First-principles data

| crystal | symmetry | system | theory | remark | result | measured |
|---|---|---|---|---|---|---|
| ScGa3Al3N7 | Cm | -1.5% uniaxial strain along [010] | r2SCAN | - | maximum distance from Sc to its first-shell neighbors 2.103 Å; mean lateral strain ε_lat 0.367 % | - |
| Cd2PbSiAs4 | I-42m | - | PBEsol | - | E_f 0.0 eV atom⁻¹ | - |
| YAlCl6 | C2 | - | HSE06+D3 | - | theoretical minimum direct band gap 6.049 eV | - |
| TiMo5 | Cmmm | - | r2SCAN | - | density of states N(E) averaged over approximately EF ± 0.2 eV 0.444 states/eV per atom; G_VRH 108.6 GPa; E_VRH 283.7 GPa; νH 0.307; longitudinal wave speed cL in a polycrystal 6.448 km s⁻¹; polycrystalline shear wave velocity 3.405 km s⁻¹ | - |
| InSnS3 | C2/m | - | r2SCAN+D3(BJ) | - | conduction-band effective mass 0.30 m_0 | - |
| GeIBr2 | C2/m | - | PBEsol+D3(BJ) | - | theoretical energy gap 2.2 eV | - |
| ordered Cd0.2Hg0.8Te | I-4 | - | Stillinger-Weber (force field) | - | elastic tensor component C44 18.67 GPa; νH 0.338; longitudinal wave speed cL in a polycrystal 2.870 km s⁻¹; polycrystalline shear wave velocity 1.421 km s⁻¹; ΘD (elastic) 147.0 K | - |
| Sc2Cu | I4/mmm | - | PBEsol | - | cell volume per atom 19 Å³/atom | - |
| In2S3 | Cc | -4.5% axial strain along [010] at fixed cross-section | PBEsol | - | theoretical energy gap 1.6 eV | unstrained In2S3 (I41/amd): band gap 2.1 eV |
| ordered Cd0.25Hg0.5Zn0.25S | Ama2 | - | MN15 | - | theoretical energy gap 2.7 eV | - |
| Fe2CoPt2Ni | P4mm | - | r2SCAN | - | a-axis lattice constant 2.678 Å; length of lattice vector c 10.81 Å; mass density 13.26 g/cm³; avg. NN distance rNN 2.580 Å | - |
| TiWNiSi3 | Amm2 | - | HSE06 | - | theoretical energy gap 0.0 eV | - |
| 1T-TaTe2 | P-3m1 | - | HSE06+D3(BJ) | - | cell volume per atom 24 Å³/atom | TaTe2 (C2/m): volume 26.32 Å³/atom (diffraction) |
| InSbSSe2 | P3m1 | under uniaxial strain of -1% in the [11-20] direction | r2SCAN+D3(BJ) | - | directionally averaged hole effective mass (harmonic mean) 0.518 m_0; median ħω of optical transitions 3.461 eV; strain energy per atom 0.438 meV per atom; uniaxial tensile stress (negative in compression) -0.518 GPa | - |
| RuAl4Ni5 | P3m1 | lattice parameters set to RuCo4Ni5 values | HSE06 | - | density of states N(E) averaged over approximately EF ± 0.2 eV 0.324 states/eV per atom; spin polarisation in the vicinity of the Fermi level -5.49 %; maximum spin magnetic moment on a single atom 1.115 μB | - |
| ramsdellite-type TiO2 | - | under uniaxial strain of -2.4% in the [001] direction | GFN1-xTB (tight binding) | - | strain energy per atom 1.985 meV per atom; uniaxial tensile stress (negative in compression) -2.709 GPa | - |
| C7H6N2 | P2_1 | at 2 gigapascals | LDA | - | theoretical minimum direct band gap 3.361 eV | - |
| ordered Ga0.5Al0.5Te0.375Se0.125S0.5 | P3m1 | under uniaxial strain of -1.5% in the [11-20] direction | HSE06+D3 | - | theoretical energy gap 1.6 eV | - |
| Hf2RuPdAs2 | I-42d | - | GW (G0W0@r2SCAN) | - | theoretical energy gap 0.7 eV | - |
| Ru4Co2PtNi | Amm2 | - | PBEsol | - | lowest q = 0 optical phonon frequency ν_opt (minus sign if imaginary) 103.2 cm-1 | - |
| NaCoC4O4 | I-4m2 | - | DD-PBE0 | - | theoretical energy gap 6.1 eV | - |
| Cu2ZnSnS4 | P-42c | - | HSE06 | - | theoretical minimum direct band gap 1.340 eV | - |
| HfZn3AlGa2 | C2/c | - | r2SCAN+SOC | - | theoretical energy gap 0.0 eV | - |
| W8Co | I4/mmm | - | r2SCAN | doubtful: two programs disagree under PBEsol | magnetic moment per atom 0.3 μ_B/atom | - |
| FeCoPt2Ni2 | P-6m2 | at 6 GPa | PBEsol | - | a-axis lattice constant 4.024 Å; length of lattice vector c 5.152 Å; mass density 14.30 g/cm³; avg. NN distance rNN 2.404 Å; shortest Ni–neighbor distance in the first coordination shell 2.323 Å; maximum distance from Ni to its first-shell neighbors 2.659 Å | - |
| LaAuO2 | Pnnm | +0.5% biaxial strain in the (010) plane | HSE06+BSE | - | refractive index n at 589 nm with electron-hole interaction 2.519 | - |
| PtCo4Ni3 | Pmm2 | - | HSE06 | - | E_f -0.2 eV atom⁻¹ | - |
| BaPdO3 | P6_3/mmc | - | SCAN | - | cell volume per atom 15 Å³/atom | - |
| Lu3Rh2Pt | P4/mmm | - | WC | - | cell volume per atom 19 Å³/atom | - |
| HfZrNb6N8 | Fmmm | - | r2SCAN | - | mass density 8.870 g/cm³; avg. NN distance rNN 2.201 Å; a-axis lattice constant 6.301 Å; lattice parameter b 8.881 Å; length of lattice vector c 12.57 Å; average distance from the Nb site to its 6 nearest neighbors 2.223 Å | - |
| MoAsP | P2/c | - | r2SCAN | - | density of states N(E) averaged over approximately EF ± 0.4 eV 0.351 states/eV per atom | - |
| ordered In0.8Ga0.2P | I-4 | - | r2SCAN | - | polycrystalline shear wave velocity 2.864 km s⁻¹; ΘD (elastic) 326.7 K | - |